{"formula": "WAu3", "sg": "P4/nmm", "xc": "GGA-PBEsol", "atomic volume [Å³ per atom]": 17}
{"formula": "rhombohedral double perovskite Ba2BiSbO6", "case": "(0001) in-plane biaxial strain of +1%", "xc": "GGA-PBEsol", "atomic volume [Å³ per atom]": 16, "observed": "unstrained Ba2BiSbO6 (R-3): volume 15.66 Å³/atom (diffraction)"}